First-principles data

- monoclinic hafnium oxide (P2_1/c), P = 7.5 GPa: rSCAN theoretical minimum direct band gap 4.650 eV [measured: HfO2 (monoclinic, P21/c) at ambient pressure: smallest direct gap 5.61 eV (powder, 300 K, diffuse reflectance)]
- InGaSb2 (P3m1), -1.5% uniaxial strain along [1-100]: GGA-PBE E(ε) − E(0) 1.375 meV per atom, tension-positive uniaxial stress -0.852 GPa
- Zn2Mg2STe3 (Pm): HSE06@PBE theoretical minimum direct band gap 1.371 eV
- InBN2 (Cm): r2SCAN0 theoretical band gap 2.9 eV
- Ga2Al2PAs3 (Cm), +1% uniaxial strain along [100]: r2SCAN meta-GGA electron band mass 0.11 m_e
- Na (sodium) (Im-3m): PBE+D3(BJ) incompressibility 9 GPa [measured: bulk modulus 6.61 GPa (bcc, single crystal, from stiffness constants)]
- Sc5Y2N7 (R-3m): DFT-LDA formation energy per atom -2.3 eV per atom
- Ru2CoHf2Si4 (Imm2): GGA-PBE calculated density 8.512 g/cc, mean NN distance 2.439 Å, cell parameter a 4.200 Å, b 6.552 Å, c-axis lattice parameter 10.36 Å, Ru-site bond distance averaged over the first neighbor shell 2.625 Å
- Ba2HfZrO6 (P4/mmm): HSE06@PBE theoretical band gap 5.2 eV
- Cd4BeSe2Te3 (Cm): r2SCAN meta-GGA cell parameter a 22.74 Å, b 4.370 Å, c-axis lattice parameter 6.232 Å, calculated density 5.568 g/cc, mean NN distance 2.574 Å, conventional-cell β 105.7 degrees
- vacancy-ordered double perovskite cesium tellurium chloride, P = 3 GPa: r2SCAN meta-GGA (remark: without LO-TO splitting) highest Γ-point phonon frequency 301 cm-1 [measured: Cs2TeCl6 (Fm-3m) at ambient pressure: highest zone-centre phonon 286 cm⁻¹ (powder, Raman)]
- Bi2SnTe4, 2D sheet, keeping the GeBi2Te4 lattice: GGA-PBE theoretical band gap 0.8 eV
- A-type yttrium oxide (P-3m1), +2% (11-20) biaxial strain: GGA-PBEsol static k value 21 [measured: unstrained Y2O3 (cubic, Ia-3): static permittivity 15]
- TaP (tantalum phosphide) (P-6m2): GGA-PBE softest optical mode frequency at q = 0 (negative if unstable) 334.1 cm-1
- ordered WS1.5Se0.5 (P3m1): GGA-PBE (remark: doubtful: it includes the strain energy of another functional's geometry) formation energy per atom -0.8 eV per atom
- IrPd5GeSi2 (Amm2), +3% (010) biaxial strain: r2SCAN meta-GGA theoretical band gap 0.0 eV
- InGa6Sb7 (R3m): RPBE formation energy per atom -0.2 eV per atom
- BiSb5Te9, 2D sheet, +0.5% uniaxial strain along the shortest lattice vector: HSE06@PBE theoretical band gap 1.0 eV
- FeLiN (P6_3mc), [0001] axis strained uniaxially by +0.75%: vdW-DF-C09 atomic volume 11 A^3/atom
- Sc2YN3 (I4/mmm), on the lattice of Sc2InN3: SevenNet-l3i5 (machine-learned potential) GH 140.7 GPa, Hill Young's modulus EH 348.7 GPa, elastic tensor component C11 408.1 GPa, elastic tensor component C12 153.3 GPa, elastic tensor component C13 112.6 GPa, elastic tensor component C33 434.9 GPa
- Al2AsP (R-3m): GGA-PBE softest optical mode frequency at q = 0 (negative if unstable) 128.1 cm-1
- Ti2SiO6 (C2), [001] axis strained uniaxially by -1%: rigid-ion Morse (force field) E(ε) − E(0) 0.177 meV per atom, tension-positive uniaxial stress -0.346 GPa
- RuTaO4 (Pmn2_1): SevenNet-0 (machine-learned potential) GH 58.61 GPa, Hill Young's modulus EH 160.7 GPa, ν (Hill average) 0.371, polycrystalline longitudinal sound velocity 5.860 km/s, polycrystalline transverse sound velocity 2.657 km/s, Debye temperature from elastic constants 394.7 K
- Ru2HfSrGe2 (Pmn2_1), [010] axis strained uniaxially by +2%: GGA-PBE (remark: doubtful) distance from Ru to its farthest first-shell neighbor 3.194 Å